Calculated properties

Compound & Symmetry & System & Functional & Theoretical band gap [eV] & measured \\
\hline
ordered In0.25Al0.75P0.75Sb0.25 & No. 25 & -1% uniaxial strain parallel to [001] & GW (G0W0 from PBE) & 1.6 & - \\
PdNi3 & No. 139 & - & r²SCAN+rVV10 & 0.0 & - \\
In2AlN2As & No. 156 & biaxial ε∥ = +1%, (0001) plane & HSE06 & 0.0 & - \\
carbon ditelluride (CTe2) & No. 136 & - & LAK & 0.7 & - \\
AgNbN2 & No. 166 & - & r2SCAN & 1.1 & - \\
InBPSb & No. 17 & - & HSE06 & 0.0 & - \\
ordered Ga0.875Al0.125Te0.375Se0.625 & No. 156 & biaxial ε∥ = +0.75%, (0001) plane & LDA & 0.2 & - \\
YHBrI & No. 164 & - & LDA & 2.9 & - \\
pretulite (scandium orthophosphate) & - & +1.6% uniaxial strain parallel to [100] & PBEsol & 4.6 & unstrained ScPO4 (I41/amd): optical gap 7.5 eV (powder, exciton peak in VUV luminescence excitation spectrum) \\
ordered AlP0.4As0.6 & No. 44 & - & HSE06 & 2.0 & - \\
CoRu8 & No. 139 & - & r2SCAN & 0.0 & - \\
B4NAsSb2 & No. 156 & - & HSE06 & 0.0 & - \\
Hf2MoSiC4 & No. 156 & - & HSE06 & 0.0 & - \\
Sc3Ag2 & No. 139 & - & HISS & 0.0 & - \\
SrB2S4 & No. 148 & biaxial ε∥ = +3%, (0001) plane & PBEsol & 2.7 & - \\
BaSrCa2Se8 & P422 & - & M08-SO & 3.7 & - \\